2H-zinc(II) sulfide
functional: LAK
bulk modulus: 79 GPa
observed: bulk modulus = 76 GPa (single crystal)

potassium magnesium carbonate (K2Mg(CO3)2) [R-3m]
functional: PBEsol, Reuss's bound at 300 K, on the crystal relaxed again in that
bulk modulus: 40 GPa
observed: bulk modulus = 57 GPa (single crystal, synchrotron single-crystal XRD in a diamond-anvil cell)

KF [Fm-3m]
functional: DFT-r2SCAN
bulk modulus: 35 GPa
observed: bulk modulus = 30.5 GPa (rocksalt, 293 K)

clinopyroxene CaFeO6Si2
functional: HSEsol, Reuss's bound, as under hydrostatic pressure
bulk modulus: 113 GPa
observed: bulk modulus = 117 GPa (hedenbergite, single crystal, 298 K, X-ray diffraction)

boron nitride (BN) [F-43m]
functional: HSE06+D3
bulk modulus: 413 GPa
observed: bulk modulus = 369 GPa (cubic)

alunite (Al3H6KO14S2)
functional: rev-vdW-DF2
bulk modulus: 65 GPa

rock-salt titanium mononitride
functional: optB88-vdW
bulk modulus: 285 GPa
observed: bulk modulus = 292 GPa

hexagonal lutetium manganite [P63cm]
functional: DFT-PBEsol
bulk modulus: 173 GPa